First-principles data

| compound | symmetry | case | expt. | theory | remark | result |
|---|---|---|---|---|---|---|
| SnSi5C6 | P31m | - | - | DFT-PBEsol | - | formation energy from the elements -0.03 eV/atom |
| HfSi₅C₆ | P3m1, No. 156 | - | - | GFN1-xTB (tight binding) | - | lowest ω_opt(Γ) (< 0 if imaginary) 46.31 1/cm |
| HfTi₂VO₈ | Pmmm, No. 47 | - | - | hybrid DFT (HSE06) | - | maximum local spin moment 0.863 Bohr magnetons |
| HfZrTiN₃ | P3m1, No. 156 | - | - | SevenNet-0 (machine-learned potential) | - | lowest ω_opt(Γ) (< 0 if imaginary) 103.0 1/cm |
| WMoSeTe₃ | P3m1, No. 156 | +2.25% shear, axes [11-20] and [1-100] | - | rev-vdW-DF2 | - | strain energy 2.114 meV atom⁻¹; shearing stress 1.252 GPa |
| thortveitite-type indium pyrosilicate | - | - | - | AM05 | - | average electron effective mass 0.35 m_0 |
| niobium disilicide | Cmcm, No. 63 | in the unit cell of ZrSi₂ | unstrained NbSi2 (P6222): band gap 0 eV (a metal, no gap) | DFT-PBEsol | - | calculated band-gap energy 0.00 eV |
| WSiC₂ | P3m1, No. 156 | - | - | PET-OMat-S (machine-learned potential) | without LO-TO splitting | highest phonon wavenumber at q = 0 (without LO–TO splitting) 833 1/cm |
| Ta2S5 | Pbam | - | - | RPBE | doubtful | mh* (harmonic average over directions) 0.681 m_0 |
| Hf₃ZrO₈ | P-42m, No. 111 | +1% biaxial strain parallel to (001), zero out-of-plane strain | - | DFT-PBEsol | - | average electron effective mass 0.83 m_0 |
| Mo₄S₇Se | P3m1, No. 156 | ε_biax = -3% in the (0001) plane | - | GFN1-xTB (tight binding) | doubtful: it relaxed to a cell whose proportions differ from the given one's by over 8% | calculated band-gap energy 0.92 eV |
| MoGeO₄ | Cmmm, No. 65 | - | - | DFT (LDA) | - | compression modulus 270 GPa |
| PdNi | Pmmn, No. 59 | - | - | DFT-PBE | - | net magnetization 0.53 μB/atom |
| Pb2GeSi | R3m | - | - | PET-OMat-S (machine-learned potential) | - | volume 32.3 Å³ per atom |
| Ta₂VMn | P2/m, No. 10 | ε_biax = -2% in the (001) plane | - | SCAN | - | density of states N(E) averaged over approximately EF ± 0.2 eV 0.939 states/eV per atom; Fermi-surface average of vF 3.830 10⁵ m/s |
| ScSbTe3 | - | sheet | - | hybrid DFT (HSE06) | - | ionization potential 5.39 eV |
| zinc-blende indium monophosphide | - | ε_biax = -1.2% in the (110) plane | - | PET-MAD-S 1.6 (machine-learned potential) | - | strain energy 2.845 meV atom⁻¹; average in-plane stress (tensile positive) -1.493 GPa |
| In₂AlN₃ | Cmc2₁, No. 36 | ε_biax = +1% in the (001) plane | - | DFT-PBE | - | strain energy 2.273 meV atom⁻¹; average in-plane stress (tensile positive) 2.823 GPa |
| Th2Sb2SeS | P21/m | at 3 GPa | - | DFT (r2SCAN) | - | cell length a 8.410 angstrom; length of lattice vector b 4.175 angstrom; lattice parameter c 8.617 angstrom; mass density 8.984 g/cm³; average nearest-neighbor distance 2.935 angstrom |
| aluminum monophosphide | F-43m, No. 216 | in the unit cell of AlAs | unstrained AlP (zincblende, F-43m): static permittivity 9.8 | DFT-PBE | - | static dielectric constant ε0 11.5 |
| CdZnSSe | P3m1 | -2.4% uniaxial strain along [0001] | - | DFT (LDA) | - | cell length a 4.032 angstrom; lattice parameter c 19.31 angstrom; mass density 5.293 g/cm³; average nearest-neighbor distance 2.393 angstrom; min. Zn–1NN distance 2.282 angstrom; distance from Zn to its farthest first-shell neighbor 2.439 angstrom |
| Cu3V2Sb4 | P63/mmc | - | - | DFT (r2SCAN) | - | volume 18.4 Å³ per atom |
| InAlS₃ | R3c, No. 161 | ε_biax = +2% in the (0001) plane | - | optB86b-vdW | - | calculated band-gap energy 1.43 eV |
| HgMg₃S₂Se₂ | P3m1, No. 156 | ε_biax = -2% in the (11-20) plane | - | HSE06@PBE | - | calculated band-gap energy 2.06 eV |